When ZrSnS₂Se₂ (P3m1) is calculated with optB88-vdW, the mean atomic volume is 25.2 Å³ per atom. We ran GFN1-xTB (tight binding) on CGeSi₁₄ (P4̄2m) and found that its mean atomic volume is 20.5 Å³ per atom. We ran DFT-LDA on diamond-cubic Ge (Fd-3m) and found that its mean atomic volume is 21.9 Å³ per atom. In experiments on Ge (Fd-3m), the volume is 22.63 Å³/atom (diffraction). We ran DFT (PBEsol) on InSc₂YN₄ (I4̄m2) (-3% uniaxial strain along [001]) and found that its mean atomic volume is 12.2 Å³ per atom. We ran DFT (PBE) on CuCaO₂ (P4/mmm) (-3% biaxial strain in the (100) plane) and found that its mean atomic volume is 11.7 Å³ per atom. When Ca2ZrHfO6 (I4/m) is calculated with SevenNet-l3i5 (machine-learned potential), the mean atomic volume is 13.4 Å³ per atom. When bcc elemental bismuth is calculated with r²SCAN+D3(BJ), the mean atomic volume is 30.4 Å³ per atom. Experiment gives Bi (R-3m) a volume of 35.38 Å³/atom (diffraction). We ran GFN1-xTB (tight binding) on face-centered cubic platinum and found that its mean atomic volume is 17.3 Å³ per atom. When it is measured, the volume is 15.08 Å³/atom (diffraction).